First-principles data

Task: estimate the r2SCAN result for TiRu₂Ta₃ in P4/mmm.
Answer: V/N 16.2 Å³/atom

Task: estimate the PET-OMAD-S (machine-learned potential) result for InGaN₂ in I4̄2d.
Answer: V/N 13.3 Å³/atom

When SrZnPF (P4/nmm) is measured, the volume is 18.31 Å³/atom (diffraction).
Task: estimate the PBE result for SrZnPF in P4/nmm.
Answer: V/N 18.6 Å³/atom

As measured, LaC2 (I4/mmm) has a volume of 16.95 Å³/atom (diffraction).
Task: estimate the PBEsol result for tetragonal lanthanum dicarbide in I4/mmm.
Answer: V/N 16.5 Å³/atom